Calculated properties

Task: estimate the MACE-MPA-0 (machine-learned potential) result for Na2PdC2 (space group P-3m1).
Answer: atomic volume 19 A^3/atom

Task: estimate the DFT-PBEsol result for TiMoAl₂ (space group P3m1, no. 156).
Answer: DOS near EF (about ±0.4 eV) 0.920 states/eV per atom

Q: What does optB88-vdW give for Sn₃S₅Se (space group P3m1, no. 156) (+3% uniaxial deformation along [0001])?
A: The hole effective mass mh* harmonically averaged over directions is 0.516 m_0.

Task: estimate the DFT-PBE result for Cd₄Mn₂Se₃Te₃ (space group Pm, no. 6) (biaxially strained by -3.6% in the (001) plane, cell otherwise fixed).
Answer: maximum local spin moment 4.264 μ_B, total energy per atom referenced to zero strain 26.51 meV atom⁻¹ and mean in-plane stress σ∥ (positive = tensile) -3.985 GPa

Task: estimate the DFT-PBEsol result for Cu₂SnGeO₆ (space group R3, no. 146).
Answer: cell parameter a 5.113 angstrom, c-axis lattice parameter 13.66 angstrom, mass density 6.675 g/cm3 and mean nearest-neighbor separation 1.954 angstrom

Task: estimate the HSE03 result for Sn7Ge3Si2 (space group P3m1) (-2.4% uniaxial strain along [1-100], other dimensions held).
Answer: theoretical band gap 0.0 eV

Q: What does DFT-PBEsol give for CdZnSSe (space group R3m) (on the lattice of HgZnSSe)?
A: The theoretical band gap is 0.6 eV.
In experiments on Cd0.5Zn0.5S0.5Se0.5 (wurtzite, P63mc), the band gap is 2.45 eV (film, 300 K, optical transmission).

Task: estimate the DFT (LDA) result for ZrVSiGe (space group Pmm2, no. 25).
Answer: formation energy per atom -0.5 eV per atom

Task: estimate the DFT-PBEsol result for Fe₅B₂Si (space group I4/mcm, no. 140) (+0.75% uniaxial deformation along [001]).
Answer: DOS near EF (about ±0.4 eV) 0.865 states/eV per atom, DOS spin polarization near EF -40.44 % and maximum local spin moment 2.103 μ_B

Task: estimate the RPBE result for In₅Al₂N₇ (space group R-3m, no. 166).
Answer: electron band mass 0.13 m_0

Task: estimate the PET-OMat-S (machine-learned potential) result for MoN (space group P63/mmc) (-1.6% biaxial strain in the (0001) plane).
Answer: atomic volume 10 A^3/atom
Measurements on unstrained MoN (P63mc) find a volume of 10.01 Å³/atom (diffraction).

Task: estimate the MACE-MPA-0 (machine-learned potential) result for VW (space group I41/amd).
Answer: formation energy per atom -0.1 eV per atom